First-principles data

When AgCuAl2 [R3m, no. 160] is calculated with optB86b-vdW, the volume is 15.1 Å³/atom.

We ran PBEsol on Al3PAs2 [I-4m2, no. 119] (P = 2 GPa) and found that its volume is 21.5 Å³/atom.

When Nb3Mo5 [P-4m2] is calculated with PET-OMAD-S (machine-learned potential), the volume is 16.0 Å³/atom.

When ordered Ge0.625Si0.375 [Cm, no. 8] (ε_biax = -1% in the (010) plane) is calculated with HSE06, the volume is 21.4 Å³/atom.

We ran MACE-MPA-0 (machine-learned potential) on TaPt [Pmma, no. 51] ([001] axis strained uniaxially by +1%) and found that its volume is 16.5 Å³/atom.

We ran MACE-MPA-0 (machine-learned potential) on CdCoOS [P4/nmm, no. 129] (remark: doubtful: it relaxed to a cell whose proportions differ from the given one's by over 8%) and found that its volume is 17.8 Å³/atom.

We ran r²SCAN+D3(BJ) on V2Se [P4/nmm, no. 129] and found that its volume is 15.4 Å³/atom.

We ran rev-vdW-DF2 on Ge2Sb2Se5 [R3m, no. 160] and found that its volume is 26.6 Å³/atom.

We ran vdW-DF2 on TaRhZn2 [P4mm, no. 99] and found that its volume is 16.7 Å³/atom.

When SnGe5 [P63mc, no. 186] is calculated with PET-OMAD-S (machine-learned potential), the volume is 24.7 Å³/atom.

When Y3PdAl3Si2 [P-62m, no. 189] is calculated with optB88-vdW, the volume is 19.5 Å³/atom.

When Na3Ca3P2Sb [P-62m, no. 189] is calculated with PBEsol, the volume is 24.1 Å³/atom.

We ran r²SCAN on Sr2TaNbO7 [Cm, no. 8] (ε_biax = -3% in the (001) plane) and found that its volume is 17.5 Å³/atom.

When AuAl [P4/nmm, no. 129] is calculated with WC, the volume is 16.8 Å³/atom.

When NbRuPdCu [Pmmm] is calculated with MACE-MPA-0 (machine-learned potential), the volume is 14.5 Å³/atom.

We ran MACE-MPA-0 (machine-learned potential) on AuSi [Immm, no. 71] and found that its volume is 18.9 Å³/atom.

When antifluorite Mg2Si is calculated with vdW-DF3-opt2, the volume is 21.2 Å³/atom. When it is measured, the volume is 21.22 Å³/atom (diffraction).

We ran r²SCAN+rVV10 on CaMnRhP2 [I-4m2, no. 119] and found that its volume is 15.2 Å³/atom.

When Ba3MgO [Pm-3m] is calculated with PBEsol, the volume is 33.2 Å³/atom.

When CaAg2SiSe2S2 [C2, no. 5] is calculated with r²SCAN+D3(BJ), the volume is 22.2 Å³/atom.

We ran r²SCAN on LuRu2GeSi [Fmm2, no. 42] and found that its volume is 16.6 Å³/atom.

We ran PBEsol on SnB2TiS6 [R-3, no. 148] (ε_biax = +0.5% in the (0001) plane) and found that its volume is 19.6 Å³/atom.

When RbKMgCl4 [I4mm, no. 107] is calculated with OFR2, the volume is 27.0 Å³/atom.

When ordered Mg0.5Zn0.5Se [P-4m2, no. 115] (ε_biax = +0.75% in the (001) plane) is calculated with PBEsol, the volume is 24.3 Å³/atom.

When Cs2SeN2 [R-3m, no. 166] is calculated with r²SCAN, the volume is 31.3 Å³/atom.

When Ag4Au2TaNbS8 [P-4m2] is calculated with r²SCAN+SOC, the volume is 27.1 Å³/atom.

When Be2AgGaSe4 [I-42m, no. 121] is calculated with MACE-MPA-0+D3(BJ) (machine-learned potential), the volume is 20.5 Å³/atom.

We ran MACE-MPA-0+D3(BJ) (machine-learned potential) on Y2ZnSnN4 [Pm, no. 6] and found that its volume is 15.8 Å³/atom.

We ran LDA on CsLaS2O8 [P-3m1, no. 164] and found that its volume is 18.4 Å³/atom. Measurements on CsLaS2O8 (P21/c) find a volume of 15.53 Å³/atom (diffraction).

We ran r²SCAN on InN [F-43m, no. 216] and found that its volume is 15.6 Å³/atom. In experiments on InN (P63mc), the volume is 15.39 Å³/atom (diffraction).

We ran EAM (force field) on Pt3Pd [Pm-3m, no. 221] and found that its volume is 14.9 Å³/atom.

We ran PBEsol on TlPS3 [Immm, no. 71] and found that its volume is 23.6 Å³/atom. In experiments on it, the volume is 24.65 Å³/atom (diffraction).